First-principles data

A7 Sb (pressurized to 2 GPa) was studied in GGA-PBEsol, where its elastic stiffness c44 equals 52.15 GPa, its Poisson's ratio (Voigt–Reuss–Hill average) equals 0.262, its longitudinal wave speed cL in a polycrystal equals 3.736 km s⁻¹, its polycrystalline shear wave velocity equals 2.123 km s⁻¹, its Debye temperature from elastic constants equals 229.8 K and its average Fermi velocity equals 6.725 10⁵ m/s. As measured, Sb (R-3m) at ambient pressure has a C44 of 39.5 GPa (295 K, quoted from Pace et al.), a transverse speed of sound of 1800 m/s (295 K) and a Debye temperature of 211 K (low-temperature value). As measured, Sb (α-As type, R-3m) at ambient pressure has a Poisson's ratio of 0.25 and a longitudinal speed of sound of 3140 m/s.
Within GGA-PBEsol, Au (Fm-3m, no. 225) is found to have a ρ(300 K) of 2.4 micro-ohm cm. As measured, Au (Fm-3m) has a resistivity of 2.3 μΩ cm (fcc, 293 K).
Within PBEsol+D3(BJ), ordered Mg0.75Zn0.25O (Pm-3m, no. 221) (-1% (001) biaxial strain) is found to have a strain energy Es of 2.234 meV per atom and a direction-averaged in-plane stress σip (positive for tension) of -3.829 GPa.
Cu (Fm-3m) (+1.5% biaxial strain in the (001) plane) was studied in GGA-PBEsol, where its volume per atom equals 11.4 Å^3/atom. Experimentally, unstrained Cu (Fm-3m) has a volume of 11.50 Å³/atom (diffraction).